First-principles data

DFT-LDA gives Au2AsPSe8 [P1] a formation energy per atom of 0.05 eV/atom. r2SCAN meta-GGA predicts that InAl3P2Sb2 [Cmm2] has a formation energy per atom of -0.38 eV/atom. SCAN0 predicts that NaZnP [P63/mmc] has a calculated Eg of 2.93 eV. DFT (PBEsol) gives HfZr2TiO8 [I-42m] (+1% biaxial strain in the (001) plane) a lowest ω_opt(Γ) (< 0 if imaginary) of 94.53 cm^-1. r2SCAN meta-GGA predicts that Pt8B3C [P4/mmm] has a formation energy per atom of 0.17 eV/atom. MACE-MPA-0 (machine-learned potential) gives CuAgGe2N2O2 [Pm] a V/N of 14.8 Å³ per atom. DFT-LDA predicts that TaSe2H [R3m] has a K0 of 56 GPa. DFT (PBEsol) predicts that CoB [P6_3/mmc] (remark: without LO-TO splitting) has a top zone-centre optical mode of 766 cm^-1. SOGGA predicts that HgBe4STe4 [R3m] has a calculated minimum direct energy gap of 0.343 eV. r2SCAN+SOC gives Mg2Zn2SeTe3 [P-4m2] (+1.5% shear strain between [100] and [001]) a total energy per atom referenced to zero strain of 0.464 meV atom⁻¹ and a τ_shear of 0.337 GPa. r2SCAN meta-GGA gives Mg2SiO4 [P-3m1] (+0.5% (0001) biaxial strain) a strain along the (0001) plane normal of -0.181 %. r2SCAN meta-GGA gives Sr3CaS2O2 [Cmmm] (remark: doubtful: the cell and its end members may not have kept one structure) a ΔE_mix vs. Cmmm Sr3CaO4 and Cmmm Sr3CaS4 of 284.9 meV atom⁻¹. HSE06 hybrid DFT predicts that Cd3HgSb4As3P [R3m] has a formation energy per atom of 0.13 eV/atom. mBEEF predicts that tetragonal SrCuO2 (under uniaxial strain of +2.25% in the [100] direction) has a V/N of 13.7 Å³ per atom. PET-OMat-S (machine-learned potential) predicts that Mn2Fe3 [Fmmm] (at a pressure of 12 GPa) has a lowest ω_opt(Γ) (< 0 if imaginary) of 41.91 cm^-1. BEEF-vdW gives SrHgCu2As2 [P-3m1] a DOS within ~0.2 eV of EF of 0.330 states/eV per atom. PET-OMat-S (machine-learned potential) gives BaSrRhNiO6 [F-43m] a lowest ω_opt(Γ) (< 0 if imaginary) of -88.74 cm^-1. r2SCAN meta-GGA gives Hf2SnPtSe8 [P3m1] (remark: doubtful: it includes the strain energy of another functional's geometry) a formation energy per atom of -1.00 eV/atom. Experiment gives LuPO4 (I41/amd) a shear modulus of 73.3 GPa (Hill average of elastic constants measured by Brillouin scattering), a Young's modulus of 192.1 GPa (Hill average of elastic constants measured by Brillouin scattering), a C11 of 320 GPa (Brillouin scattering), a C12 of 36 GPa (Brillouin scattering), a C13 of 115 GPa (Brillouin scattering) and a C33 of 382 GPa (Brillouin scattering). PET-OMAD-S (machine-learned potential) gives zircon-type LuPO4 an isotropic shear modulus μ (Hill approximation) of 68.62 GPa, a modulus of elasticity (Hill average) of 172.0 GPa, a C11 of 211.0 GPa, a C12 of 54.56 GPa, a C13 of 60.16 GPa and a C33 of 284.1 GPa. DFT (PBEsol) gives ScPdCoGa [F-43m] (remark: not the ground state) a net magnetic moment μ of 0.20 Bohr magnetons per atom. Experiment gives TiRe (Pm-3m) a volume of 15.16 Å³/atom (diffraction). SevenNet-0 (machine-learned potential) gives CsCl-type TiRe a V/N of 15.2 Å³ per atom. r2SCAN meta-GGA predicts that Ca4Pt2FeNiN2 [I4/mmm] (-0.8% biaxial strain in the (001) plane) has a lowest ω_opt(Γ) (< 0 if imaginary) of 34.50 cm^-1. DFT (PBEsol) predicts that AgCuAl2S2Te2 [C2] (remark: doubtful) has a mean high-frequency relative permittivity of 8.387 and an orientationally averaged refractive index in the long-wavelength limit of 2.896. r2SCAN meta-GGA gives Pt2NiCuAl2 [R3m] a V/N of 16.1 Å³ per atom. DFT (PBEsol) gives In3Ga2AlP6 [P3m1] a calculated Eg of 0.56 eV. DFT (PBEsol) gives RhPdNi2Ge2 [P4mm] an electron-phonon resistivity at 300 K of 20.6 μΩ·cm. DFT (PBEsol) gives Sc4SnC2Sb [P-6m2] an isotropic shear modulus μ (Hill approximation) of 68.39 GPa, a modulus of elasticity (Hill average) of 168.0 GPa, a C11 of 205.3 GPa, a C12 of 62.18 GPa, a C13 of 48.58 GPa and a C33 of 200.0 GPa. HSE06 hybrid DFT predicts that BaSrZnAg [F-43m] has a lowest ω_opt(Γ) (< 0 if imaginary) of 50.30 cm^-1. In the lab, unstrained Bi2O3 (P-421c) shows a volume of 16.88 Å³/atom (diffraction). r2SCAN meta-GGA predicts that HP-Bi2O3 [P31c] (+0.8% (10-10) biaxial strain) has a V/N of 16.3 Å³ per atom. DFT (PBEsol) gives PtBiTe [Pmn21] a lowest ω_opt(Γ) (< 0 if imaginary) of 51.98 cm^-1. RS-DDH predicts that Al2PAs [R3m] has a calculated Eg of 2.04 eV. DFT-LDA predicts that RbHS [P2_1/m] has a V/N of 23.5 Å³ per atom.